Calculated properties

DFT (LDA) gives Ni2GeO4 (Fd-3m) (+1.5% biaxial strain in the (001) plane) a magnetic moment of 0.57 μB/atom. DFT-PBE predicts that MnFePd6 (Fm-3m) has a bulk modulus of 161 GPa. DFT-PBE predicts that rhombohedral perovskite LaAlO₃ has a volume of 11.2 Å³/atom. In experiments on it, the volume is 11.05 Å³/atom (diffraction). PBE+rVV10L predicts that hexagonal MoN (P6₃/mmc) ((0001)-plane biaxial strain: +2%) has a density of states at the Fermi level of 0.419 states/eV per atom, an energy relative to the unstrained cell of 17.07 meV/atom and a mean in-plane stress, positive in tension of 13.06 GPa. rev-vdW-DF2 gives cubic C (Fd3̄m) a calculated band gap of 4.17 eV. Experimentally, it has a band gap of 5.47 eV (diamond II). DFT-r2SCAN gives orthorhombic Sr₂PdO₃ (Immm) (uniaxial strain ε = +2% along [001]) (remark: without LO-TO splitting) a highest zone-center phonon of 638 cm-1. DFT-r2SCAN gives cubic LiIrSc₂ (Fm3̄m) a density of states within about 0.2 eV of the Fermi level of 0.607 states/eV per atom and a mean Fermi velocity of 4.095 10⁵ m/s. PET-MAD-S 1.6+D3(BJ) (machine-learned potential) gives monoclinic In₂Ga₃N₅ (C2) a formation energy of -0.47 eV/atom. DFT (LDA) gives a nanosheet of Cd₂ZnCl₆ (strained +1.2% along both in-plane axes) a mean distance to the nearest neighbour of 2.471 Å, a height between the outermost atoms of 2.753 Å, a shortest distance from Cl to its first shell of neighbours of 2.436 Å and a longest distance from Cl to its first shell of neighbours of 2.594 Å. DFT-PBEsol gives Mg6SSe5 (R3) an elastic Debye temperature of 249.8 K. DFT (LDA) predicts that a nanosheet of MoS₂ has an electron affinity of 4.28 eV. GW (G0W0@PBE) predicts that 2H-MoTe₂ (P6₃/mmc) (at 1.5 GPa) has a calculated smallest direct gap of 1.316 eV. In the lab, MoTe2 (P63/mmc) at ambient pressure shows a smallest direct gap of 1.06 eV (spectroscopic ellipsometry).